DFT results

[MS-B86bl] HfPt₃Zr₄N₂ (space group Fmmm): volume = 17 Å³/atom
[r2SCAN] ZrNb₃C₂P₂ (space group P3m1), in the TiNb₃C₂P₂ lattice: lowest optical phonon at the zone centre (negative if imaginary) = 135.4 cm⁻¹
[PBEsol] CrRu2Zn (space group Fm-3m), at 10 GPa: density of states within about 0.2 eV of the Fermi level = 0.748 states/eV per atom, mean Fermi velocity = 2.895 10⁵ m/s
[HSE06] Sr₂TaNbF₁₄ (space group Pm), under biaxial strain of +1.5% in the (001) plane: calculated smallest direct gap = 6.988 eV
[PBEsol] TiV₂Ru (space group F-43m), under an applied pressure of 9 GPa (remark: without LO-TO splitting): highest zone-center phonon frequency = 307 cm-1
[GW (G0W0@HSE06)] In₂GaAl₂As₅ (space group I-4m2): calculated band gap = 1.6 eV
[HSE06] LaYCu₂S₄ (space group P-3m1), biaxially strained by +1.5% in the (11-20) plane, cell otherwise fixed: calculated smallest direct gap = 3.365 eV
[r2SCAN] CdSi (space group Cmcm): density of states within about 0.4 eV of the Fermi level = 0.309 states/eV per atom
[HSE06] CoRhIn₂O₈ (space group P-1): density of states within about 0.4 eV of the Fermi level = 0.146 states/eV per atom, spin polarisation near the Fermi level = -97.21 %, largest spin moment on one atom = 0.910 μB, energy of mixing from RhInO4 and CoInO4 in the P21/c structure = -19.88 meV/atom
[AM05] cubic BaF2 (space group Fm-3m), -3% biaxial strain in the (001) plane, other dimensions held: calculated smallest direct gap = 7.440 eV; vs experiment: unstrained BaF2 (Fm-3m): smallest direct gap = 11.0 eV (far-UV reflectance)
[r2SCAN] LaOsSi₃ (space group I4mm), under biaxial strain of -1% in the (001) plane: lattice constant a = 4.240 Å, lattice constant c = 10.08 Å, density = 7.575 g/cm³, mean distance to the nearest neighbour = 2.516 Å, shortest distance from Os to its first shell of neighbours = 2.365 Å, longest distance from Os to its first shell of neighbours = 2.375 Å
[r2SCAN] ZrTiSb2O (space group C2/m): volume = 22 Å³/atom
[PET-OMat-S (machine-learned potential)] Li2CuNi5 (space group I4/mmm): transverse speed of sound in a polycrystal = 2.726 km/s, elastic Debye temperature = 410.1 K
[r2SCAN] Zr₂W₂C₃ (space group R-3m): volume = 13 Å³/atom
[PBEsol] SrRh₂Sn₂ (space group I4/mmm): volume = 22 Å³/atom
[AM05] Bi2S3 (space group R-3c): lowest optical phonon at the zone centre (negative if imaginary) = 45.52 cm⁻¹
[PBEsol] NbCu2Ag (space group P4/mmm) (remark: without LO-TO splitting): highest zone-center phonon frequency = 230 cm-1
[HSE06] In2AlN2Sb (space group P3m1) (remark: without LO-TO splitting): highest zone-center phonon frequency = 622 cm-1
[r2SCAN+D3(BJ)+SOC] Pd₂Ag₃ (space group C2/m): density of states within about 0.2 eV of the Fermi level = 0.277 states/eV per atom
[HSE06] α-W₂C (space group P-3m1): density of states within about 0.2 eV of the Fermi level = 0.377 states/eV per atom, mean Fermi velocity = 8.219 10⁵ m/s
[SevenNet-0 (machine-learned potential)] La₂PtCuC (space group P4/mmm): lowest optical phonon at the zone centre (negative if imaginary) = -111.8 cm⁻¹
[HSE06] YV₂Ga₂ (space group I4/mmm): volume = 17 Å³/atom
[PBEsol] Cs2MoCl4Br2 (space group I4/mmm) (remark: without LO-TO splitting): highest zone-center phonon frequency = 314 cm-1
[r2SCAN] rocksaline MgMoN₂, +1.6% [11-20] uniaxial strain: lowest optical phonon at the zone centre (negative if imaginary) = 121.6 cm⁻¹, mean lattice thermal conductivity at 300 K = 49.59 W/(m K), lattice thermal conductivity across the c axis at 300 K = 60.44 W/(m K), lattice thermal conductivity along the c axis at 300 K = 27.90 W/(m K), mean lattice thermal conductivity at 300 K with a single isotope of each element = 59.60 W/(m K)